DFT results

| formula | space group | case | experiment | method | remark | calculated smallest direct gap [eV] |
|---|---|---|---|---|---|---|
| MgCd5S3Se3 | P3m1 | - | - | HSE06@PBE | - | 1.599 |
| W4Se7S | - | sheet | - | GFN1-xTB (tight binding) | - | 2.059 |
| MoSeTe | P-6m2 | +1.5% uniaxial strain along [1-100] | - | PBE+D3(BJ) | - | 0.625 |
| CaH2GeO4 | I-42d, No. 122 | pressurized to 9 GPa | - | HSE06@PBE | - | 6.606 |
| rutile (titanium(IV) oxide) | - | +1.5% [001] uniaxial strain, lateral dimensions fixed | unstrained TiO2 (rutile, P42/mnm): smallest direct gap = 3.2 eV | HSE06 hybrid DFT | - | 3.364 |
| LaPbAlTiO6 | F-43m, No. 216 | - | - | B3LYP | - | 4.441 |
| Sc3GaO6 | R3, No. 146 | in the In3GaO6 lattice | - | DFT (PBE) | - | 3.873 |
| wurtzite InN | P63mc | +1% biaxial strain in the (0001) plane | unstrained InN (P63mc): band gap = 0.7 eV (approximate) | DFT (PBEsol) | doubtful: the gap is so narrow that the bands may be crossed or inverted | 0.031 |
| Sr2SnTiO6 | Fm-3m | - | - | rSCAN | - | 3.519 |
| Mg2Zn3Se5 | R3m | - | - | PW91 | - | 1.431 |
| GaN (gallium mononitride) | - | - | band gap = 3.4 eV (hexagonal) | GW (G0W0@PBE) | - | 3.120 |
| GeSi2O6 | C222, No. 21 | ε_[010] = +1.5%, uniaxial | - | HSEsol | - | 6.152 |
| ordered MoSSe0.5Te0.5 | P3m1, No. 156 | - | - | PBE0 | - | 2.281 |
| ZrSn4S10 | P-3m1, No. 164 | -1.6% equibiaxial strain in (0001) | - | GLLB-SC | - | 2.312 |
| ordered Sn0.125Si0.875C | P3m1, No. 156 | +2.4% equibiaxial strain in (0001) | - | r2SCAN meta-GGA | - | 2.993 |
| beta-NaFeO2-type zinc germanium dinitride | - | +4.5% equibiaxial strain in (001) | unstrained ZnGeN2 (beta-NaFeO2-type orthorhombic, Pna21): band gap = 3.4 eV (powder, UV-vis diffuse reflectance) | HSE06@PBE | - | 2.593 |
| ordered MgGe0.5Sn0.5N2 | Pc, No. 7 | +2% equibiaxial strain in (001) | - | HSE06@PBE | - | 2.557 |
| ordered W0.25Mo0.75Te2 | P-6m2, No. 187 | - | - | HSE06@PBE | - | 1.475 |
| ZrSnO4 | Cmmm, No. 65 | - | - | DFT (PBE) | - | 2.366 |
| GeBiSbS4 | R3m, No. 160 | - | - | rev-vdW-DF2 | - | 0.247 |
| ordered AlSe0.5S0.5 | P-3m1, No. 164 | - | - | PBE+D3(BJ) | - | 2.356 |
| TaNb2VO10 | Pm, No. 6 | ε_[010] = +1%, uniaxial | - | HSEsol | - | 3.163 |
| ordered CdS0.6Se0.4 | R3m, No. 160 | +1% equibiaxial strain in (0001) | - | HSEsol | - | 1.594 |
| gamma-aluminum trihydride | - | -3% equibiaxial strain in (010) | unstrained AlH3 (R-3c): optical gap = 3.72 eV (powder, UV-vis diffuse reflectance absorption edge) | HSE06@PBE | - | 4.696 |